First-principles data

According to hybrid DFT (HSE06), Zr8CN2 (C2/m) has a calculated energy gap of 0.00 eV. According to DD-RSH-CAM, as a correction to r²SCAN+rVV10, a (110)-oriented surface of KNaTiO3 (C2/c) has an IP (DD-RSH-CAM) of 6.22 eV and a DD-RSH-CAM electron affinity of -1.67 eV. At the DFT (r2SCAN) level, a (110)-oriented surface of BaSi6ON8 (Imm2) (remark: may be polar) shows a specific surface energy of 2.50 J m⁻². According to hybrid DFT (HSE06), CaV3O8 (C2/m) (remark: the magnetic order is undecided) has a largest atomic magnetic moment of 0.77 μB, a volume magnetization μ0M of 0.07 T and an energy of the lowest non-ferromagnetic order relative to the ferromagnetic state of 0.0 meV per magnetic atom. At the DFT (r2SCAN) level, ThZr5N5 (C2/m) shows a B0 of 205 GPa. At the DFT (r2SCAN) level, Ta3Nb (Fm-3m) shows a V/N of 18.1 Å³ per atom. At the hybrid DFT (HSE06) level, B4 magnesium selenide shows a calculated min. direct gap of 3.60 eV, a calculated SOC-corrected band gap of 3.49 eV, a theoretical density of 3.25 g cm⁻³ and an energy relative to competing phases of -698 meV atom⁻¹. In experiments on MgSe (cubic), the density is 4.2 g/cm³. In experiments on MgSe (zincblende, F-43m), the band gap is 4.0 eV. At the HSE06+D3 level, ordered W0.875Mo0.125S2 (R3m) shows a net magnetic moment μ of 0.00 μB per atom. According to DFT (r2SCAN), Cd24Zn7MnO32 (Cm) has a largest atomic magnetic moment of 3.62 μB, a volume magnetization μ0M of 0.00 T, a modulus of the electron spin polarization P(EF) of 0.00 % and an energy of the lowest non-ferromagnetic order relative to the ferromagnetic state of -5 meV per magnetic atom. According to DFT (r2SCAN), Ca3TaN3 (Cmcm) has a shear modulus G of 49 GPa and an elastic modulus (E) of 124 GPa. According to hybrid DFT (HSE06), CsAuSiSe3 (C2/m) has a calculated energy gap of 2.34 eV. According to DFT (r2SCAN), SrMg4Sn2 (P42/mnm) has an E_form of -0.38 eV atom⁻¹. At the DD-r²SCANH with spin-orbit coupling level, SrSnO2 (Pmmn) shows a DD-r2SCANH minimum direct gap minus fundamental gap of 0.10 eV. At the r²SCAN+rVV10 level, CuZn2GaTe4 (I-4) shows a V/N of 27.5 Å³ per atom. According to DFT (r2SCAN), BaRhSn (P4/nmm) has an E_form of -0.64 eV atom⁻¹. According to r²SCAN+rVV10, burnt lime has a shear modulus G of 84 GPa and an elastic modulus (E) of 204 GPa. In the lab, it shows a shear modulus of 80.59 GPa (lime, 298 K) and a Young's modulus of 200 GPa (ceramic). According to hybrid DFT (HSE06), Li2ZrS3 (C2/m) has a calculated energy gap of 2.27 eV. At the rev-vdW-DF2 level, germanium disulphide (P21/c) shows a V/N of 24.3 Å³ per atom. When GeS2 (I-42d) is measured, the volume is 22.88 Å³/atom (diffraction). At the r²SCANh level, In31SbO48 (R3) (spin polarization neglected) shows an E_form of -1.80 eV atom⁻¹. According to DFT (r2SCAN), GdRu4Sn4Sb2 (I-42m) has an E_form of -0.38 eV atom⁻¹. At the DFT (r2SCAN) level, HoNi2Si3 (I4/mmm) shows a V/N of 14.8 Å³ per atom. According to DFT (r2SCAN), a (021)-oriented surface of CaPt3O6 (Cmmm) has a specific surface energy of 1.18 J m⁻². According to DFT (r2SCAN), Li2TiSiO5 (P4/nmm) has an E_form of -2.95 eV atom⁻¹. According to DFT (r2SCAN), ScNi3Zn9 (C2/m) has a net magnetic moment μ of 0.00 μB per atom. According to DFT (r2SCAN), Hf2TiC2 (C2/m) has a theoretical density of 10.16 g cm⁻³, an energy relative to competing phases of 50 meV atom⁻¹, a cohesive energy of 7.40 eV atom⁻¹ and a density of states at the Fermi level of 0.33 per eV per atom. According to RPBE, W3B2 (P4/mbm) (remark: +0.95 eV on another face) has a RPBE-calculated ΔE_ads(H) − ΔE_ads(OH) of 0.43 eV. According to hybrid DFT (HSE06), Be35AuO36 (P3m1) has a calculated energy gap of 1.61 eV. According to r²SCAN+U, Mg3Ni3MnO8 (C2/m) has a largest atomic magnetic moment of 2.65 μB, a volume magnetization μ0M of 0.08 T and an energy of the lowest non-ferromagnetic order relative to the ferromagnetic state of -64 meV per magnetic atom. According to DFT (r2SCAN), Li3YPt2 (P-3m1) has a net magnetic moment μ of 0.00 μB per atom. At the DFT (r2SCAN) level, Ca2Ga3 (Fdd2) shows an E_form of -0.52 eV atom⁻¹. According to DFT (r2SCAN), PbZrO4 (I41/a) has a B0 of 172 GPa. At the DFT (r2SCAN) level, the (041) surface of Zr2Ni3Ga5 (Cmc21) (no spin) shows a specific surface energy of 1.69 J m⁻².